Computed values

compound, symmetry, functional, volume [Å³ per atom], expt.
LiSi2N3, Cmc21, DFT-r2SCAN, 9.7, -
Cu8 Sn1, "I4/mmm, No. 139", DFT-r2SCAN, 12.6, -
Ni3GeTe2, P63/mmc, r2SCAN+rVV10, 18.1, -
Li1 Sn1, "I41/amd, No. 141", DFT-r2SCAN, 21.1, Li1 Sn1 (P2/m): volume = 20.53 Å³/atom (diffraction)